At the HSE06@PBE level, AlBP2 [R3m] (+1.6% uniaxial strain along [0001]) shows a theoretical band gap of 1.06 eV.
At the GLLB-SC level, zinc blende CdS [F-43m, #216] (-2.25% biaxial strain in the (111) plane, other dimensions held) shows a theoretical band gap of 2.42 eV. Experimentally, unstrained CdS (sphalerite, F-43m) has a band gap of 2.42 eV (298 K).
At the GLLB-SC level, vacancy-ordered double perovskite Cs2SnCl6 [Fm-3m] (at 6 GPa) shows a theoretical band gap of 4.29 eV. In the lab, Cs2SnCl6 (cubic vacancy-ordered perovskite, Fm-3m) at ambient pressure shows an optical gap of 4.4 eV (powder, optical absorption).
According to HSE, fluorite-type SrCl2 has a theoretical band gap of 6.75 eV. Experiment gives it a band gap of 7.5 eV.
According to r²SCANh, zinc blende InSb has a theoretical band gap of 0.60 eV. In experiments on it, the band gap is 0.17 eV (ZnS type, 298 K).
According to PBE0@PBE, NaInO2 [R-3m] (+1% uniaxial strain along [0001], other dimensions held) has a theoretical band gap of 4.14 eV. When unstrained NaInO2 (rhombohedral delafossite, R-3m) is measured, the band gap is 3.9 eV (powder, diffuse reflectance spectroscopy).
According to GW (G₀W₀@PBE), Li2NaSb [Fm-3m, #225] (at 7.5 GPa) has a theoretical band gap of 1.62 eV.
At the GGA-PBEsol level, cubic GaAs shows a theoretical band gap of 0.38 eV. Experimentally, it has a band gap of 1.4 eV (cubic, 298 K).